With r²SCAN+rVV10, we obtain for AgCuCdSnSe₄ [#82] an energy of formation of -0.41 eV per atom. Calculations on NbSi [Cmcm] with r²SCAN yield a resistivity at 300 K of a square wire 8 nm wide in r2SCAN, with any correction for spin-orbit coupling of 32.0 μΩ cm, a Drude lifetime of the electrons at 300 K in r2SCAN, with any correction for spin-orbit coupling of 5.2 fs, a phonon-limited resistivity at 77 K by Ziman's formula in r2SCAN, with any correction for spin-orbit coupling of 5.48 μΩ cm, a plasma energy in r2SCAN, with any correction for spin-orbit coupling of 5.52 eV, a rise of the phonon-limited resistivity with temperature at 300 K in r2SCAN, with any correction for spin-orbit coupling of 0.361 % per K and a ratio of the highest to the lowest resistivity by direction in r2SCAN, with any correction for spin-orbit coupling of 1.71. Calculations on Ba₃BiN [#194] with derived from AMSET without the carriers' screening of phonons (r²SCAN's bands fitted to HSE06's, with spin-orbit coupling), and from the phonons' Boltzmann equation (r²SCAN+rVV10) yield a peak figure of merit with holes at 600 K for the lattice scaled from 300 K of 0.324. With r²SCAN, we obtain for VCoB₃ [#63] a shear modulus of 223 GPa and a Young's modulus of 539 GPa. In experiments on NaBa2ReO6 (Fm-3m), the volume is 14.18 Å³/atom (diffraction). Calculations on NaBa2ReO6 [Fm-3m] with r²SCAN yield a volume of 14.3 Å³ per atom. With HSE, we obtain for orthorhombic calcium metagermanate perovskite a calculated least direct gap of 3.96 eV. Calculations on Co₃PdO₆ [#10] with r²SCAN with the gap of HSE06, with independent particles yield a film's extinction coefficient k at 365 nm of 2.18 and a film's refractive index n at 365 nm of 3.48. With r²SCAN+rVV10, we obtain for the (100) surface of K2CuAs [Cmcm] a surface energy of 0.36 J/m². Experiment gives LaPO4 (P21/c) a thermal conductivity of 3.61 W/(m K) (polycrystal, 298 K, from thermal diffusivity). Calculations on monoclinic lanthanum(III) phosphate with r²SCAN yield a lattice thermal conductivity along a at 300 K by the Boltzmann equation in r2SCAN of 4.27 W/(m K), a lattice thermal conductivity along b at 300 K by the Boltzmann equation in r2SCAN of 3.15 W/(m K), a lattice thermal conductivity along c at 300 K by the Boltzmann equation in r2SCAN of 3.73 W/(m K), a free path beyond which half of the heat is carried at 300 K by the Boltzmann equation in r2SCAN of 20.6 nm, a mean lattice thermal conductivity with one isotope of each element at 300 K by the Boltzmann equation in r2SCAN of 3.45 W/(m K) and a share of the heat-carrying phonons' scattering that is by four-phonon collisions at 300 K by the Boltzmann equation in r2SCAN of 8.0 %. Calculations on D022 hafnium trialuminide (wavelength: 633, thickness: 10) with r²SCAN, for the best-conducting or the mean polarisation (remark: above a zero of ε1 at 1.10 eV that is too damped to count) yield an energy of the lowest plasmon for the best-conducting or the mean polarisation of 16.67 eV. Calculations on CuCrSbO₆ [#102] with r²SCAN+U yield a largest atomic moment of 1.69 μB, a magnetisation of 0.00 T and a lead of parallel spins over the best other order of -92 meV per magnetic atom. With Boltzmann equation in r²SCAN+U, we obtain for tetragonal cupric chromite [#141] (remark: without scattering by spins) a mean lattice thermal conductivity in r2SCAN+U at 300 K in grains of 50 nm of 4.0 W/(m K). With r²SCANh, we obtain for CuIn₃Sb₂Te₂ [#42] an energy of formation of -0.33 eV per atom. In experiments on CoFe2O4 (Fd-3m), the refractive index is 2.48 (at 589 nm). With PBEsol+DMFT at 600 K with no U on the anions, paramagnetic, at long wavelengths, we obtain for spinel CoFe2O4 [Fd-3m] a long-wave refractive index by DMFT of 1.90. With r²SCAN, we obtain for RhSbAs [P21/c] a lattice thermal conductivity in its best direction at 300 K by the Boltzmann equation in r2SCAN of 21.82 W/(m K) and a rise in the lattice thermal conductivity in r2SCAN at 300 K with one isotope of each element of 0.91 %. Calculations on Sn₂Sb₂Te₅ [#164] with HSE yield an energy of formation of -0.19 eV per atom. With r²SCAN, we obtain for MgCdSe₂ [#115] an energy of formation of -1.11 eV per atom. Calculations on Ca₅Nb₄O₁₅ [#165] (temperature: 300, mass of: Ca, mass: 87.6) with Boltzmann equation in r²SCAN, with Ca's mass set to 87.6 yield a mean width of the phonons, as a share of their frequency, at 300 K by the Boltzmann equation in r2SCAN, with one element's mass changed of 4.56 %, a share of the lattice thermal conductivity that is tunnelling between modes at 300 K by the Boltzmann equation in r2SCAN, with one element's mass changed of 42.60 %, a share of the heat-carrying phonons' scattering that is by four-phonon collisions at 300 K by the Boltzmann equation in r2SCAN, with one element's mass changed of 13.7 % and a free path beyond which half of the heat is carried at 300 K by the Boltzmann equation in r2SCAN, with one element's mass changed of 10.6 nm. Calculations on BiSb₃Se₆ [#160] with HSE06+D3 yield a calculated least direct gap of 0.19 eV, a density of 6.70 g/cm³ and an energy above competing phases of 19 meV/atom. Calculations on a (-211)-oriented surface of Pd₁₃Ge₂ [#2] with r²SCAN yield a surface energy of 1.50 J/m². Calculations on YVO₂(SeO₃)₂ [#39] with HSE06+D3 yield a net moment of 0.00 μB per atom. With r²SCAN, we obtain for Hf₂GaC [#194] a spin polarisation of the current, negative for the minority spin of 0.00 %, a lowest plasma frequency of any direction of 2.07 eV, a highest plasma frequency of any direction of 5.00 eV, a resistivity times mean free path of 18.5 10⁻¹⁶ Ω m², a resistivity times mean free path, along the best axis of 13.7 10⁻¹⁶ Ω m² and a resistivity times mean free path, along the worst axis of 62.8 10⁻¹⁶ Ω m². Calculations on Ti₄O₃N [#221] with Meep, on r²SCAN yield a wire-grid extinction ratio at 248 nm of 4.0 dB and a wire-grid transmittance at 248 nm of 69 %. With r²SCANh, we obtain for Cu₂InBSe₄ [#82] (remark: without LO-TO splitting) a top optical phonon of 538 cm⁻¹. With r²SCAN, we obtain for a (201)-oriented surface of Hf₄GaSi [#124] a work function of 3.74 eV. With r²SCAN, we obtain for a (112)-oriented surface of eta′-Cu₆Sn₅ a surface energy of 0.83 J/m². With HSE06+D3, we obtain for ZnAlON [#26] a volume of 10.8 Å³ per atom. Calculations on InSn₂S₄ [#166] (spin-orbit: if heavy) with the Boltzmann equation for a metal (r²SCAN, scaled by Ziman's formula, with PBEsol's spin-orbit correction) yield a phonon-limited resistivity at 77 K by Ziman's formula in r2SCAN, with any correction for spin-orbit coupling of 20.29 μΩ cm. With r²SCAN+rVV10, we obtain for Cu₃VTe₂Se₂ [#35] a volume of 23.1 Å³ per atom. With r²SCAN, we obtain for a (111)-oriented surface of Ru₂TcGa [#225] a surface energy of 2.53 J/m². With the Boltzmann equation for a metal (on r²SCAN's electron-phonon coupling, with PBEsol's spin-orbit correction), we obtain for MgAg₆Sn [#123] a mean free path of electrons at 300 K in r2SCAN, with any correction for spin-orbit coupling of 13.7 nm, a phonon-limited resistivity at 300 K in r2SCAN, with any correction for spin-orbit coupling of 8.54 μΩ cm, a resistivity at 300 K of a square wire 8 nm wide in r2SCAN, with any correction for spin-orbit coupling of 18.3 μΩ cm, a Drude lifetime of the electrons at 300 K of 11.2 fs, a ratio of the highest to the lowest resistivity by direction in r2SCAN, with any correction for spin-orbit coupling of 1.21 and a phonon-limited resistivity at 300 K along the best direction in r2SCAN, with any correction for spin-orbit coupling of 7.56 μΩ cm. With r²SCAN, we obtain for Ba₅AlI₄ [#87] a bulk modulus of 19 GPa.